{"formula": "CdP4", "sg": "P21/c", "case": "on the r2SCAN structure", "observed": "band gap 0.91 eV", "xc": "LAK", "theoretical smallest direct gap [eV]": 1.06}
{"formula": "Al5 Co2", "sg": "P6₃/mmc", "observed": "volume 13.67 Å³/atom (diffraction)", "xc": "optB88-vdW", "average volume per atom [Å³/atom]": 13.8}
{"formula": "Mn3 O8 Ta2", "sg": "I4₁/a", "observed": "volume 11.81 Å³/atom (100 K, diffraction)", "xc": "rVV10", "average volume per atom [Å³/atom]": 12.2}
{"formula": "Li2WO4", "sg": "R-3", "xc": "r2SCAN, corrected for spin-orbit coupling", "theoretical smallest direct gap [eV]": 5.64}
{"formula": "alpha-ZrSi", "sg": "Pnma", "observed": "a = 6.968, b = 3.778, c = 5.291 Å (diffraction, on the paper's own axes)", "xc": "PBE0", "lattice parameter along the a axis [Å]": 6.974, "lattice parameter b [Å]": 3.786, "cell parameter along the c axis [Å]": 5.291}
{"formula": "HoN", "sg": "Fm-3m", "case": "on the r2SCAN structure", "observed": "HoN (Fm-3m): smallest direct gap 1.48 eV (film, optical spectroscopy)", "xc": "DD-RSH-CAM", "remark": "4f levels left out", "theoretical smallest direct gap [eV]": 1.28}
{"formula": "Ge2 Mn1 Na2 Se6", "sg": "I4/mcm", "xc": "r2SCANh", "μ_spin(Mn) [Bohr magnetons]": 4.39}
{"formula": "B2 Ce1 Co3", "sg": "P6/mmm", "xc": "optB88-vdW", "net spin moment [μB/atom]": 0.00}
{"formula": "Heusler Rh₂MnSn", "observed": "volume 15.27 Å³/atom (diffraction)", "xc": "AM05", "average volume per atom [Å³/atom]": 14.8}
{"formula": "manganese metasilicate clinopyroxene", "xc": "r2SCAN+rVV10", "elastic constant C33 [GPa]": 129, "elastic constant C44 [GPa]": 55.5, "elastic constant C66 [GPa]": 54.6}
{"formula": "cubic rubidium hexaiodotellurate", "case": "structure relaxed with r2SCAN+rVV10", "observed": "Rb2TeI6 (P4/mnc): optical gap 1.46 eV (300 K, diffuse reflectance)", "xc": "HISS", "theoretical Eg [eV]": 1.81}
{"formula": "monoclinic europium phosphate", "xc": "BEEF-vdW", "theoretical Eg [eV]": 0.00}
{"formula": "rock-salt europium monoxide", "observed": "volume 17.01 Å³/atom (diffraction)", "xc": "rev-vdW-DF2", "average volume per atom [Å³/atom]": 15.8}
{"formula": "gamma-CuTi-type TiAg", "observed": "a = 2.903 Å", "xc": "revTPSS", "lattice parameter along the a axis [Å]": 2.882, "cell parameter along the c axis [Å]": 8.043}
{"formula": "barium chromate (BaCrO₄)", "sg": "Pnma", "xc": "optB86b-vdW", "G_iso [GPa]": 14.4, "tensile modulus (isotropic) [GPa]": 39.7, "orientation-averaged Poisson's ratio": 0.380, "elastic constant C11 [GPa]": 92.8, "elastic constant C12 [GPa]": 49.8, "elastic constant C13 [GPa]": 38.4}
{"formula": "dolomite calcium magnesium carbonate", "observed": "a = 4.81, c = 16.01 Å (dolomite)", "xc": "r2SCANh", "lattice parameter along the a axis [Å]": 4.798, "cell parameter along the c axis [Å]": 15.924}
{"formula": "scacchite (MnCl2)", "sg": "R-3m", "xc": "r2SCAN+rVV10", "remark": "in its own antiferromagnetic order", "net spin moment [μB/atom]": 0.00}
{"formula": "rock-salt potassium bromide", "sg": "Fm3̄m", "observed": "zone-centre TO phonon 118 cm⁻¹ (infrared absorption maximum)", "xc": "HSE06+D3", "ωTO(Γ) [cm⁻¹]": 127}
{"formula": "Ba1 Gd2 O5 Zn1", "sg": "Pnma", "xc": "r2SCANh", "μ_spin(Gd) [Bohr magnetons]": 6.89}
{"formula": "kagome CsTi₃Bi₅", "xc": "B3LYP", "K0 [GPa]": 22}
{"formula": "α-tantalum hemicarbide", "observed": "a = 3.104, c = 4.941 Å (Mo2C type, pseudohexagonal)", "xc": "PBE0", "lattice parameter along the a axis [Å]": 3.108, "cell parameter along the c axis [Å]": 4.924}
{"formula": "InBr", "sg": "Cmcm", "observed": "electronic permittivity 6.5", "xc": "BLYP", "remark": "it relaxed far from the starting structure", "high-frequency dielectric constant": 2.80}
{"formula": "chalcopyrite silver aluminum telluride", "xc": "rVV10", "formation enthalpy [eV per atom]": -0.32}
{"formula": "Dy₃Ga₅O₁₂ garnet", "xc": "HSEsol", "remark": "of the electrons alone, at long wavelengths", "optical refractive index": 1.92, "birefringence": 0.000}